Calculated properties

Crystal  Space group  Case  Theory  Remark  Result  experiment
orthorhombic MoTi  Cmmm, No. 65  -  r²SCAN  -  density 7.532 g/cm³; mean distance to the nearest neighbour 2.663 Å; lattice constant a 3.180 Å; lattice constant b 4.666 Å; lattice constant c 4.274 Å; mean distance from the Ti site to its 8 nearest neighbours 2.743 Å  -
orthorhombic CuRu4Ta3  Pmmm, No. 47  -  MN12-L  -  density of states within about 0.2 eV of the Fermi level 0.310 states/eV per atom  -
B20 NiSi  P213, No. 198  -  PET-OMat-S (machine-learned potential)  without LO-TO splitting  highest zone-center phonon 368 cm-1  NiSi (Pnma): highest zone-centre phonon 398 cm⁻¹ (film, Raman scattering at room temperature)
rhombohedral In2Zn3Te2  R-3m, No. 166  fixed Ni3In2Te2 cell  PBEsol  -  calculated band gap 0.00 eV  -
Sr2TaNbF14  Pm  -1.5% biaxial strain in the (001) plane  PBEsol  without LO-TO splitting  highest zone-center phonon 652 cm-1  -
monoclinic Bi2CuAgS2Te2  C2, No. 5  -  HISS  -  calculated band gap 1.00 eV  -
rhombohedral HfMgP2  R-3m, No. 166  -  MS-B86bl  -  volume 18.8 Å³/atom  -
monoclinic Pb2O3  P21/c, No. 14  -  PBEsol  doubtful  static dielectric constant 29.6  static permittivity 15 (powder, 300 K, dielectric measurement)
monoclinic Bi3SbO4F4  Cm, No. 8  -  HSE06+D3(BJ)  without LO-TO splitting  highest zone-center phonon 625 cm-1  -
trigonal LiRbGeF6  P312, No. 149  -  PET-MAD-S 1.6 (machine-learned potential)  -  bulk modulus 31 GPa  -
trigonal Al2NP  P3m1, No. 156  -  BEEF-vdW  doubtful: the gap is so narrow that the bands may be crossed or inverted  calculated band gap 0.02 eV  -
trigonal V2O  P-3m1, No. 164  fixed Ti2O cell  HSE06  without LO-TO splitting  highest zone-center phonon 422 cm-1  -
Zn2STe  P3m1  +1.5% uniaxial strain along [0001]  LDA  -  volume 23.4 Å³/atom  -
trigonal Hf6CNO  P312, No. 149  -  HSE06  -  density of states within about 0.4 eV of the Fermi level 0.512 states/eV per atom; highest zone-centre vibration of the computed cell 618.5 cm⁻¹; energy of mixing from Hf6N2O and Hf6C2O in the P-31m structure -0.390 meV/atom  -
orthorhombic Al2Ga2La  Fmmm, No. 69  -  BEEF-vdW  -  density of states within about 0.4 eV of the Fermi level 0.458 states/eV per atom  -
tetragonal ZnHgMg2Se4  P-4m2, No. 115  -  WC  -  volume 25.9 Å³/atom  -
cubic WHf  Fd-3m, No. 227  -  HISS  without LO-TO splitting  highest zone-center phonon 171 cm-1  -
tetragonal InPt2Mg  I4/mmm, No. 139  -  HSE06  -  elastic constant C13 129.2 GPa; elastic constant C33 219.7 GPa; elastic constant C44 78.98 GPa; Poisson's ratio (Hill average) 0.315; longitudinal speed of sound in a polycrystal 4.232 km/s; transverse speed of sound in a polycrystal 2.201 km/s  -
monoclinic InAl2Se2S2  Cm, No. 8  -  r2SCAN+D3(BJ)  -  volume 20.2 Å³/atom  -
rhombohedral Al3RhMg2  R-3m, No. 166  -  BEEF-vdW  -  calculated band gap 0.00 eV  -
C49 HfSi2  Cmcm, No. 63  -  HSEsol  -  lowest optical phonon at the zone centre (negative if imaginary) 116.4 cm⁻¹  -
trigonal TlSrCsCl6  P312, No. 149  -  r²SCAN  doubtful  hole mass (harmonic mean over directions) 5.964 m_e  -
Pt10InGa  C2/m  -  PET-OMat-S (machine-learned potential)  -  bulk modulus 214 GPa  -
Mg2CdHgTe4  I-4  -  SevenNet-0 (machine-learned potential)  -  shear modulus (Hill average) 11.21 GPa; Young's modulus (Hill average) 30.49 GPa; elastic constant C11 45.54 GPa; elastic constant C12 31.21 GPa; elastic constant C13 31.76 GPa; elastic constant C33 46.20 GPa  -